Simulation summary

PdH (Pbam) by r2SCAN meta-GGA -> density ρ 9.56 g/cm^3, energy above the convex hull of competing phases 28 meV per atom, cohesive energy per atom 3.30 eV atom⁻¹, total DOS at the Fermi energy 0.21 per eV per atom [lab value: PdH (Fm-3m): cohesive energy = 3.29 eV per atom]
La2YGa3O9 (P3c1) by r2SCAN meta-GGA -> volume 11.5 A^3/atom
C20H56Br (C2), wavelength: 633, thickness: 10 by r2SCAN meta-GGA -> polarization contrast in reflectance at 633 nm 51 points
LaAuBi2 (P4/nmm) by optB86b-vdW -> volume 27.6 A^3/atom
Li2O2 (P-6) by r2SCAN meta-GGA -> density ρ 2.34 g/cm^3, energy above the convex hull of competing phases 24 meV per atom, cohesive energy per atom 3.70 eV atom⁻¹ [lab value: Li2O2 (P63/mmc): density = 2.31 g/cm³]
Ba2Re2O9 (Pnma) by r2SCAN meta-GGA -> G-modulus 16 GPa, Young's modulus (Y) 40 GPa
BaGe3 (P63/mmc) by isotropic Eliashberg theory in PBEsol -> superconducting T_c within the isotropic approximation to Eliashberg theory 4.6 K [lab value: superconducting temperature = 3.9 K (by magnetic susceptibility, on a polycrystal)]
Cs2Si2Te2Se3 (P213) by r2SCAN+rVV10 -> K_0 11 GPa
CrRhF6 (R-3) by r2SCAN+U -> volume 11.6 A^3/atom
Bi3ScS6 (R-3) by derived from AMSET without the carriers' screening of phonons (r2SCAN's bands fitted to HSE06's, with spin-orbit coupling), and from the phonons' Boltzmann equation (r2SCAN+rVV10) -> ZT_max (p-type, T = 900 K, κ_ph scaled from 300 K) 0.55
Mn4GeSi3 (P21) by r2SCAN, with independent particles -> film k at 193 nm 2.75, film refractive index at 193 nm 2.73, layer thickness d (OD = 3, λ = 193 nm) 37 nm
Fe3CoSi4 (P3) by DFT (PBEsol) -> volume 10.7 A^3/atom
BaZrPo3 (Pnma) by HSE06 hybrid DFT (remark: without spin-orbit coupling) -> computed E_g 0.17 eV
ThBeSi (P63/mmc) by r2SCAN meta-GGA -> density ρ 7.81 g/cm^3, energy above the convex hull of competing phases -123 meV per atom, cohesive energy per atom 5.49 eV atom⁻¹, total DOS at the Fermi energy 0.19 per eV per atom
Ga7AlSb4As4 (Pm) by r2SCAN+rVV10 -> enthalpy of formation -0.32 eV atom⁻¹
InSn2SbO8 (Immm) by r2SCAN meta-GGA -> G-modulus 87 GPa, Young's modulus (Y) 227 GPa
NaAgGaAlO4 (P21) by r2SCAN+rVV10 -> net magnetization 0.00 μB per atom
KMo2O4 (P1), temperature: 900, bands: hse06, carriers: electrons, doping: 19 by perturbation theory (r2SCAN) -> high-frequency dielectric constant used as input to AMSET 15.8
Bi2TeSe (R-3m) by r2SCAN+rVV10 -> computed E_g 0.00 eV
Ta6AlSn (Pm-3) by DFT (PBEsol) -> density ρ 14.47 g/cm^3, energy above the convex hull of competing phases 57 meV per atom, total DOS at the Fermi energy 1.51 per eV per atom
Y4NiRh2Pd (R-3m), spin-orbit: if heavy by r2SCAN meta-GGA -> electrical resistivity due to phonon scattering at 300 K in the direction of highest conductivity (r²SCAN plus any spin-orbit coupling correction) 8.79 uOhm cm, maximum-to-minimum directional resistivity ratio from r2SCAN with any spin-orbit coupling correction 1.03, ρ_ph(77 K) from Ziman's formula (r2SCAN, with any SOC correction) 1.76 uOhm cm, temperature coefficient of the phonon-limited resistivity at 300 K (r2SCAN, with any spin-orbit correction) 0.347 % per K, Drude relaxation time at 300 K (r2SCAN, with any spin-orbit correction) 18.5 fs, ħω_p (r2SCAN, incl. any SOC correction) 5.46 eV
TlSb2O6 (P-31m), (0001) surface by r2SCAN+rVV10 -> WF 5.14 eV
LiH (P63/mmc) by r2SCAN meta-GGA (remark: without LO-TO splitting) -> highest Γ-point phonon frequency 1016 1/cm [lab value: LiH (Fm-3m): highest zone-centre phonon = 590.4 cm⁻¹ (zone-centre TO phonon)]
Li3LaF6 (P21/m) by r2SCAN+U -> volume 11.0 A^3/atom